compound	space group	system	method	calculated electronic band gap [eV]	experimental value
2H-CuGaO2	-	-	revM11	8.7	CuGaO2 (Pna21): band gap = 1.47 eV (powder, diffuse reflectance absorption edge)
Fr2NaScBr2Cl4	I4/mmm	-	HSE06	5.0	-
tetragonal TiCdLiNaO4	I-4	biaxially strained by +3% in the (001) plane, cell otherwise fixed	M08-SO	6.7	-
rhombohedral ZnSnTe2	R3m	-	r²SCAN0	0.9	-
GeS2	P41212	-	PBEsol	1.7	GeS2 (phase not stated): band gap = 3.4 eV
MnNb2O6	C2/m	-	r²SCAN50	6.9	-
hexagonal InLuS2	P63/mmc	at the lattice parameters of ScInS2	HSE06	1.0	-
monoclinic NaKS2O5	P21/m	-	HSE06	4.9	-
tetragonal AlPdMg5	P4/mmm	-	HISS	0.0	-
trigonal CdPb2I6	P-31m	-	evGW0@r²SCAN	3.8	-
tetragonal ScLiK2I2Br4	I4/m	(110)-plane biaxial strain: -1.5%	DD-r²SCANH	5.4	-
monoclinic Al2CaO4	P21/m	(001)-plane biaxial strain: -1.6%	PBEsol	4.9	-